First-principles data

r²SCAN run on Ge1 Mg6 O8 [Fm-3m], -0.8% biaxial strain in the (001) plane finished: mean atomic volume = 9.7 Å³ per atom
LAK run on Hg2C [Fm-3m] finished: mean atomic volume = 20.0 Å³ per atom
PBEsol run on HfNiSi3 [P2/m], +1.6% biaxial strain in the (100) plane finished: mean atomic volume = 14.9 Å³ per atom
HSE06 run on Cd1 Hg1 S4 Zn2 [Ama2] finished: mean atomic volume = 22.7 Å³ per atom
r²SCAN run on C1 Hf2 Mg1 [Cmcm] finished: mean atomic volume = 17.5 Å³ per atom
PBEsol run on Ta4CrFe3 [I4/mmm], I4/mmm order with 42% unlike pairs finished: mean atomic volume = 13.9 Å³ per atom
PBEsol run on Hg3 S2 Se1 [P63mc], +2% biaxial strain in the (0001) plane finished: mean atomic volume = 27.3 Å³ per atom
HSE06 run on As2 Cu1 Na5 [R-3m] finished: mean atomic volume = 22.8 Å³ per atom
r²SCAN run on Nb5 Se4 [I4/m] finished: mean atomic volume = 18.9 Å³ per atom
HSE06 run on Ti3Pt2NiGe3 [P3m1] finished: mean atomic volume = 16.5 Å³ per atom
r²SCAN run on Cd3 Hg4 S1 Te6 [R3m] finished: mean atomic volume = 34.0 Å³ per atom
PBEsol run on Cl10 K1 Li1 Sn4 [I422], at 1.5 GPa finished: mean atomic volume = 23.6 Å³ per atom
BEEF-vdW run on Ge3 Pb1 Te4 [R3m], at 3 GPa finished: mean atomic volume = 29.7 Å³ per atom
HSE06 run on Mg4PdPt2 [R-3m] finished: mean atomic volume = 17.6 Å³ per atom
optPBE-vdW run on Hf2 Se1 [P63/mmc] finished: mean atomic volume = 21.2 Å³ per atom
PET-OMat-S (machine-learned potential) run on Cu2 Ga2 La1 [P4/nmm] finished: mean atomic volume = 18.6 Å³ per atom
PET-OMat-S (machine-learned potential) run on Al2 Ni1 Ti1 [P4/mmm] finished: mean atomic volume = 14.0 Å³ per atom
PET-OMAD-S (machine-learned potential) run on Ca2 N3 P1 Sn1 Ti1 [Pm], +1.2% biaxial strain in the (001) plane finished: mean atomic volume = 14.8 Å³ per atom
MACE-MPA-0 (machine-learned potential) run on Mg2 O5 Te1 [C2/c] finished: mean atomic volume = 11.4 Å³ per atom
PBEsol run on As1 Hf1 Ni5 [P4/mmm] finished: mean atomic volume = 12.7 Å³ per atom
HSEsol run on BaSrZn2 [R3m] finished: mean atomic volume = 36.6 Å³ per atom
MACE-MPA-0 (machine-learned potential) run on Al6 Cu1 Ru2 [C2/m], C2/m order finished: mean atomic volume = 16.8 Å³ per atom
r²SCAN run on N3 Ti1 V1 Zr1 [P3m1] finished: mean atomic volume = 10.1 Å³ per atom
PBEsol run on Cu6 Ga1 Sb1 [Pmm2], at 15 GPa finished: mean atomic volume = 12.0 Å³ per atom
PET-MAD-S 1.6+D3(BJ) (machine-learned potential) run on Ba1 F10 P2 Sr1 [Imm2] finished: mean atomic volume = 15.8 Å³ per atom
PBEsol run on Li2 Mn2 Ni1 O6 [R3] finished: mean atomic volume = 9.2 Å³ per atom; vs lab value: Li2 Mn2 Ni1 O6 (Cmce): volume 9.74 Å³/atom (diffraction)
r²SCAN run on BaSnCu2P2 [P-3m1] finished: mean atomic volume = 20.9 Å³ per atom
PBEsol run on C4 Co1 Li1 O4 [P-43m] finished: mean atomic volume = 17.4 Å³ per atom
PET-OMat-S (machine-learned potential) run on Nb5MoSn2 [P-4m2], -2% biaxial strain in the (001) plane finished: mean atomic volume = 18.0 Å³ per atom
PET-OMat-S (machine-learned potential) run on Co2 Pt1 Si3 Ti3 [Cm] finished: mean atomic volume = 15.0 Å³ per atom
PET-OMat-S (machine-learned potential) run on O3 Sb2 [P63mc], at 12 GPa finished: mean atomic volume = 12.8 Å³ per atom; vs lab value: O3 Sb2 (Fd-3m) at ambient pressure: volume 17.17 Å³/atom (diffraction)
LDA run on Se2 Ti1 [P63mc] finished: mean atomic volume = 20.2 Å³ per atom; vs lab value: Se2 Ti1 (P-3m1): volume 21.60 Å³/atom (diffraction)